At the HSE06 hybrid DFT level, a tellurium substitutional on bromine in Al₂Se₂ClBr in Pmm2, no. 25 (biaxially strained by -1.2% in the ordered crystal's own (001) plane, 1 out of 4) shows a theoretical largest eigenvalue gap in the neighborhood of the Fermi level of 1.227 eV, a theoretical E_LUMO − E_HOMO of 0.000 eV, a M_tot per cell of 0.999 μB and a maximum local spin moment of 0.480 μB. According to DFT (PBE), the (0 1 0) facet of ordered NiGe₀.₅Si₀.₅ in P2₁/m, no. 11 (film thickness 6.8 Å) has a γ_surf of 1.59 J m⁻². According to PBE+D3(BJ), the (11-20) surface of Zn3S2Se in P3m1 (7.7 Å film) has an IP of 5.89 eV. According to DFT (PBE), Cd₄Hg₂Se₅S in P3m1, no. 156 has a mixing energy relative to Cd₂HgS₃ and Cd₂HgSe₃ in the P3m1 structure of 0.180 meV per atom. According to LDA (VWN), a sheet of MoPI in P63mc (1 layer) has a DOS within ~0.2 eV of EF of 1.106 states/eV per atom. According to DFT (PBEsol), Bi substituting for Ge in rhombohedral CsGeBr3 in R3m (1 in 7) has a theoretical largest eigenvalue gap in the neighborhood of the Fermi level of 0.400 eV and a theoretical E_LUMO − E_HOMO of 0.000 eV. According to DFT (PBEsol), the (101̄1) facet of hcp Y (film thickness 8.2 Å) has a DOS within ~0.2 eV of EF of 2.209 states/eV per atom. According to DFT (PBEsol), the (0 1 0) facet of ordered Zr₀.₅Ti₀.₅N in C2/m, no. 12 (film thickness 14.0 Å) has a mean nearest-neighbor separation of 2.094 Å, a distance between the top and bottom atomic planes of the slab of 12.35 Å and a closest atom–atom distance of 1.969 Å. At the r2SCAN meta-GGA level, the (1 0 0) facet of Ga₃P₂As in I4̄m2, no. 119 (film thickness 7.7 Å) shows an IP of 5.42 eV. According to PBE+U, the (100) surface of NaCuO2 in C2/m (8.6 Å film) has an IP of 5.72 eV. According to DFT (PBEsol), the (112̄0) facet of O3-type NaCrS₂ (film thickness 7.1 Å) has an electron affinity χ of 3.92 eV. According to DFT (PBEsol), K₆MnO₄ in P6₃mc, no. 186 has a maximum local spin moment of 3.553 μB. According to DFT (PBEsol), ScInO3 in R32 has a me* of 0.35 m0. According to HSE06@PBE, a sheet of Ga2TeSe in R3m (4 layers) has a theoretical E_gap of 0.80 eV. In experiments on GaTe0.5Se0.5 (alloy, monoclinic, C2/m), the band gap is 1.8 eV (nanostructure, photoluminescence). According to HSE06+D3(BJ), a neutral Zn-on-Mg antisite in MgZnO2 in R-3m (28-atom cell) has a theoretical largest eigenvalue gap in the neighborhood of the Fermi level of 4.086 eV and a theoretical E_LUMO − E_HOMO of 4.086 eV. Experimentally, Mg0.5Zn0.5O (alloy) has a band gap of 4.5 eV (film, metastable solid solution). At the PBE+D3 level, the (112̄0) facet of BeSiP₂ in R3m, no. 160 (film thickness 7.2 Å) shows an IP of 5.36 eV. At the r2SCAN meta-GGA level, a freestanding sheet of MgTiO₃ shows an IP of 5.39 eV. At the DFT (PBE) level, Cd₂InSbS₄Br₂ in Cm, no. 8 shows a directionally averaged hole effective mass (harmonic mean) of 0.776 m0. At the PET-OMat-S (machine-learned potential) level, In2BPSb2 in P3m1 shows a ΔHf of 0.21 eV atom⁻¹. According to DFT-LDA, the (11-20) surface of SnCSi6 in R3m (11.2 Å film) has a work function Φ of 4.31 eV. At the DFT (PBEsol) level, Nb₆CN₂ in P3̄m1, no. 164 shows a unit-cell parameter a of 3.114 Å and a c-axis lattice parameter of 14.51 Å. At the DFT (PBE) level, In2Ga4P3As3 in P3m1 shows a unit-cell parameter a of 4.065 Å and a c-axis lattice parameter of 20.26 Å. At the DFT (PBE) level, B₄N₃P in Cm, no. 8 shows a theoretical minimum direct band gap of 1.939 eV. At the revPBE+D3(BJ) level, MgCdIn₄O₈ in F4̄3m, no. 216 shows a bulk modulus K of 130 GPa.